DFT results

* ordered BeGe0.5Si0.5N2 (#82): HSE06 computed direct band gap 4.83 eV, bandgap calculated with spin–orbit coupling (SOC) 4.70 eV
* luzonite-type Ga0.75Al0.25As: HSE06 computed direct band gap 1.74 eV, bandgap calculated with spin–orbit coupling (SOC) 1.63 eV [experiment: Ga0.75Al0.25As (alloy, F-43m): band gap 1.81 eV (film, 300 K, direct, reflectivity)]
* Na2ZnS2 (Ibam): HSE06 computed direct band gap 3.63 eV
* sillimanite (Al2SiO5): HSE06 computed direct band gap 7.23 eV [experiment: band gap 9.1 eV (single crystal, XPS valence edge plus core-level electron energy loss onset)]
* ordered Hg0.5Cd0.5Te (#115): HSE06 computed direct band gap 0.72 eV
* Bi2MnScO6 (#15): r²SCAN+U computed direct band gap 1.95 eV
* Dy2CuGe2O8 (#8): HSE06 (remark: 4f levels left out) computed direct band gap 4.08 eV
* CuIn3Sb2Te2 (P-4m2): HSE06+D3 computed direct band gap 0.72 eV, bandgap calculated with spin–orbit coupling (SOC) 0.48 eV, volumetric mass density 6.04 g/cm³, decomposition energy (negative if stable) 14 meV per atom
* Ga4SnO8 (C2/m): HSE06 computed direct band gap 4.10 eV, bandgap calculated with spin–orbit coupling (SOC) 4.06 eV, volumetric mass density 5.81 g/cm³, decomposition energy (negative if stable) 2 meV per atom
* Ga3O3N (Imm2): HSE06 computed direct band gap 2.38 eV, bandgap calculated with spin–orbit coupling (SOC) 2.38 eV
* scheelite-type CaZnF4: r²SCAN computed direct band gap 6.05 eV
* AgCd2InS4 (Cm): HSE06 computed direct band gap 1.23 eV
* CuGeAsS (#160): HSE06 computed direct band gap 0.45 eV, bandgap calculated with spin–orbit coupling (SOC) 0.45 eV
* Ga2SnTe (#122): HSE06 computed direct band gap 0.58 eV, bandgap calculated with spin–orbit coupling (SOC) 0.38 eV
* La3BiO7 (#63): HSE06 computed direct band gap 3.20 eV, bandgap calculated with spin–orbit coupling (SOC) 2.96 eV, volumetric mass density 7.04 g/cm³, decomposition energy (negative if stable) -43 meV per atom
* RuAsTe (#14): HSE06 computed direct band gap 1.85 eV
* Rb2CrO4 (#62): HSE06 computed direct band gap 4.60 eV
* MgV2O5 (#63): r²SCAN+U computed direct band gap 2.28 eV
* CuGa7As6Te2 (P-4m2): HSE06 computed direct band gap 0.85 eV
* wolframite-type ScTaO4: PBE0 computed direct band gap 6.61 eV, volumetric mass density 6.91 g/cm³, decomposition energy (negative if stable) -70 meV per atom
* Sm2CuGe2O8 (#8): HSE06 (remark: 4f levels left out) computed direct band gap 4.04 eV
* MgIr2P2 (P3221): HSE06 computed direct band gap 0.57 eV, bandgap calculated with spin–orbit coupling (SOC) 0.15 eV
* Sb(SO4)F3 (#19): HSE06+D3 computed direct band gap 5.21 eV, volumetric mass density 3.70 g/cm³, decomposition energy (negative if stable) -57 meV per atom
* BaZnSbF (#129): HSE06 computed direct band gap 0.10 eV, bandgap calculated with spin–orbit coupling (SOC) 0.00 eV